ordered Sr0.5Ca0.5IrO3 (Amm2), 1 + 1 superlattice / hybrid DFT (HSE06) / computed energy gap: 0.00 eV
post-perovskite MgGeO3 (Cmcm) / DFT (r2SCAN) / computed energy gap: 3.61 eV [experiment: MgGeO3 (Pbca): optical gap = 5.68 eV (polycrystal, 295 K, diffuse reflectance)]
Ta4Nb2Mo3W3 (R-3m), 1 + 1 superlattice / DFT (LDA) / computed energy gap: 0.00 eV
Hf2Ni8AgHg (P-4m2), 1 + 1 superlattice / hybrid DFT (HSE06) / computed energy gap: 0.00 eV
ordered Zr0.5Ti0.5MnCoGa (P-4m2), 2 + 2 superlattice / DFT (PBEsol) / computed energy gap: 0.00 eV
YErPd2As2P2 (P4mm), 1 + 1 superlattice / DFT (PBEsol) / computed energy gap: 0.00 eV
SrMg2P2 (I4/mmm) / DFT (LDA) / computed energy gap: 0.59 eV
ordered CsAuTe0.5Se0.5 (C2/m), 2 + 2 superlattice / DD-RSH-CAM / computed energy gap: 3.13 eV